DFT results

When PbZrO3 (Pbam) is measured, the volume is 14.25 Å³/atom (300 K, diffraction). DFT (PBEsol) gives rhombohedral lead(II) zirconate (R-3, rhombohedral) a volume of 16 Å³ per atom.
Experimentally, CdIn2Te4 (I-42m) at ambient pressure has a highest zone-centre phonon of 169 cm⁻¹ (infrared reflectivity). DFT (PBEsol) predicts that defect chalcopyrite cadmium indium telluride (I-4, tetragonal) (at 1 GPa) (remark: without LO-TO splitting) has a highest-frequency Γ mode without LO–TO splitting of 180 cm^-1.
TASK gives tetragonal B₄NPAs₂ (P-4m2, tetragonal) a hole effective mass mh* harmonically averaged over directions of 0.242 mₑ.
r2SCAN meta-GGA predicts that trigonal CaSiTeO₆ (P312, trigonal) has a wavenumber of the lowest-lying optical phonon at the Brillouin zone centre (negative if imaginary) of 194.1 cm^-1, a lattice thermal conductivity (κxx + κyy + κzz)/3 at room temperature of 13.31 W/(m K), a lattice contribution to the thermal conductivity normal to the c axis at room temperature of 17.02 W/(m K) and a mean κ_lat of the monoisotopic crystal at room temperature of 13.61 W/(m K).